Computed values

## Fe2Pt3Ni3 (P4mm)
PET-OMat-S (machine-learned potential) results
shear modulus (Hill average): 90.18 GPa
Young's modulus (Hill average): 222.1 GPa
elastic constant C11: 230.7 GPa
elastic constant C12: 101.2 GPa
elastic constant C13: 97.38 GPa
elastic constant C33: 192.1 GPa

## antiperovskite NTi3Tl
PET-OMat-S (machine-learned potential) results
volume: 15.0 Å³/atom

## Cr2NiO4 (No. 227)
GGA-PBEsol results
density of states within about 0.4 eV of the Fermi level: 0.506 states/eV per atom
spin polarisation near the Fermi level: 97.49 %
largest spin moment on one atom: 2.225 μB
measured: Cr2NiO4 (Fddd): ordered moment 1.83 μB (for Ni, 2 K, neutron powder diffraction)

## Ba2HfO4 (No. 139), -2% uniaxial deformation along [001]
GGA-PBEsol results
volume: 16.3 Å³/atom

## NaSe2Yb (No. 166)
WC results
theoretical band gap: 0.00 eV
measured: band gap 1.9 eV (optical absorption)

## AlGa3N4 (No. 156), [0001] axis strained by +1.6%, remaining dimensions unchanged
GW (G0W0@PBEsol) results
theoretical smallest direct gap: 3.411 eV
measured: AlGa3N4 (alloy, P63mc): band gap 3.95 eV (film, 106 nm, 300 K, spectroscopic ellipsometry)

## YFeS3 (Pm-3m)
GGA-PBEsol results
volume: 17.7 Å³/atom

## As4GaIn3 (No. 47), 3 GPa
r²SCAN results
density of states within about 0.2 eV of the Fermi level: 0.377 states/eV per atom

## GeS4Sb2 (No. 119)
LDA results
volume: 21.8 Å³/atom

## SbTe4V (No. 31), (001) in-plane biaxial strain of -1%
PBE+D3(BJ) results
volume: 26.1 Å³/atom

## AsLiMn2O6 (No. 35)
PBE+U results
net magnetic moment: 0.60 μB/atom

## Lu2Sn2O7 (Fd-3m)
MACE-MPA-0 (machine-learned potential) results
formation energy: -2.76 eV/atom

## Al7GaP8 (No. 6), -1% uniaxial deformation along [010]
LAK results
hole mass (harmonic mean over directions): 0.482 m_e

## Al4Cu2NiPt (No. 47)
PET-OMat-S (machine-learned potential) results
formation energy: -0.51 eV/atom

## In2SeTe, 2D sheet
LDA results
theoretical band gap: 1.03 eV

## Hf3Si8Zr (No. 21)
SevenNet-l3i5 (machine-learned potential) results
volume: 16.2 Å³/atom

## CaClH (No. 194)
GGA-PBEsol results
lowest optical phonon at the zone centre (negative if imaginary): 119.1 cm⁻¹

## CaO3SnZn (No. 99)
rev-vdW-DF2 results
remark: doubtful: the gap is so narrow that the bands may be crossed or inverted
theoretical smallest direct gap: 0.591 eV

## N2NbTi (No. 187), +1% uniaxial deformation along [0001]
PET-OMAD-S (machine-learned potential) results
volume: 9.9 Å³/atom

## α-VSO5 (P4/n), no spin
GGA-PBEsol results
lattice constant a: 6.272 Å
lattice constant c: 4.028 Å
density: 3.416 g/cm³
mean distance to the nearest neighbour: 1.517 Å
measured: VSO5 (α, P4/n): a = 6.261, c = 4.101 Å (powder), density 3.36 g/cm³ (powder, X-ray density)

## Bi2PbPt4Sb (No. 25)
SevenNet-l3i5 (machine-learned potential) results
shear modulus (Hill average): 25.90 GPa
Young's modulus (Hill average): 71.52 GPa

## GeSn (No. 216)
GFN1-xTB (tight binding) results
remark: without LO-TO splitting
highest zone-center phonon frequency: 228 cm-1

## AgAl (No. 187)
GGA-PBE results
density of states within about 0.2 eV of the Fermi level: 0.259 states/eV per atom
mean Fermi velocity: 9.627 10⁵ m/s

## tetragonal O3PbTi (No. 99)
GGA-PBE results
remark: doubtful: it relaxed to a cell whose proportions differ from the given one's by over 8%
volume: 14.1 Å³/atom
measured: volume 12.67 Å³/atom (158 K, diffraction)